zircon ThGeO4, -2% uniaxial strain along [100] by PBEsol -> V/N 14.1 Å3/atom; vs measured: unstrained ThGeO4 (I41/amd): volume 14.24 Å³/atom (diffraction)
Ca6AuIn [C2/m] by PBE -> near-Fermi-level density of states (DOS, window half-width ≈ 0.2 eV) 1.015 states/eV per atom
Ca2TiZrO6 [P4/mmm], at 2 GPa by mBJ -> electron effective mass 0.76 mₑ
MoSSe [P-3m1] by GW (G0W0@PBE) -> calculated minimum direct band gap 2.018 eV
ordered Si0.5Ge0.5 [P6_3/mmc], +1.2% uniaxial strain along [11-20] by PBEsol -> V/N 21.6 Å3/atom
Mo2SSe3, sheet, +1% uniaxial strain in its plane, at right angles to a shortest lattice vector by PBEsol (remark: doubtful) -> VBM depth below vacuum 5.35 eV
Hg4GeS6 [Cc], +0.75% biaxial strain in the (001) plane by PET-OMAD-S+D3(BJ) (machine-learned potential) -> V/N 22.5 Å3/atom
hcp Tm, -1.5% biaxial strain in the (0001) plane by LDA (remark: doubtful: the result may have an error that comes from the set-up or the analysis) -> near-Fermi-level density of states (DOS, window half-width ≈ 0.2 eV) 10.21 states/eV per atom, average Fermi velocity 0.368 10⁵ m/s, DOS spin polarization near EF -92.09 %